compound, symmetry, case, functional, calculated band gap [eV], expt.
Cu2ZnSiSe2Te2, Fmm2, -2% uniaxial strain along [001], DFT (PBEsol), 0.00, -
Cs2Sn2Br5I, Amm2, -, DFT-LDA, 0.50, "Cs2Sn2Br5I (alloy, Pm-3m): band gap = 1.71 eV (diffuse reflectance)"
WTiSi, Pmmn, on the lattice of WMoSi, HSE06 hybrid DFT, 0.00, -
SrMn2C2, I4/mmm, -, HISS, 0.00, -
Ta2TiVSi4, Pmm2, -, OFR2, 0.00, -
NbCuNi6, Cmmm, "(001) in-plane biaxial strain of -3%, no out-of-plane cell relaxation", DFT (PBEsol), 0.00, -
ZrCo3B, Pm-3m, -, HSE12s, 0.00, -
HfTaV2C4, Cmmm, -, HSE06 hybrid DFT, 0.00, -
ZrSc2Pt3Pd3In3, Imm2, "+2% biaxial strain in the (100) plane, other dimensions held", HISS, 0.00, -
C5Si3, Cm, -, r²SCAN+SOC, 1.55, -
La2Co2I, P-6m2, -, HSE06 hybrid DFT, 0.00, -
Na2AgBr3, Immm, fixed Na2AgCl3 cell, HISS+SOC, 4.29, -